DFT results

rock-salt PbTe by AM05 => ΔE_f -0.4 eV atom⁻¹; vs observed: formation enthalpy -70.6 kJ/mol (at 298 K)
hexagonal Sc3In (P63/mmc) by DFT-HSE06 => ΔE_f -0.3 eV atom⁻¹
Hg3AsS4Br (P63mc) by HSEsol => volume per atom 25 Å3/atom
spinel HgCr2S4 by r2SCAN0 => calculated band gap E_g 1.9 eV; vs observed: optical gap 1.4 eV (spinel, 298 K)
orthorhombic Ni3V2O8 (#64) by r2SCAN+D3 => total magnetic moment per atom 0.2 μ_B/atom
MgAl2O4 spinel (#227) by r2SCAN+D4 => a-axis lattice constant 8.064 Å; vs observed: a = 8.086 Å (spinel, in two-phase Mg/Al oxide calcined at 1173 K, powder XRD)
scheelite-type EuWO4 by HSE06+D3 (remark: D3 may have made this false) => calculated smallest direct band-gap energy E_g,dir 1.99 eV
pyrite-type MnSe2 (#205), at the r2SCAN geometry by PBEsol with its own U and V => spin moment per Mn atom 4.51 μB; vs observed: ordered moment 5 μB (pyrite, for Mn)
monoclinic NbS2Cl2 (#12) by MS2 => volume per atom 24 Å3/atom; vs observed: volume 21.75 Å³/atom (diffraction)
hexagonal GeO2 by r2SCAN0 => calculated band gap E_g 6.9 eV; vs observed: band gap 6.6 eV (hexagonal, quartz type)
tetragonal PdSe (#135) by AM05 => ΔE_f -0.3 eV atom⁻¹
cubic Eu (#229) by DFT (LDA) (remark: in its own antiferromagnetic order) => total magnetic moment per atom 0.0 μ_B/atom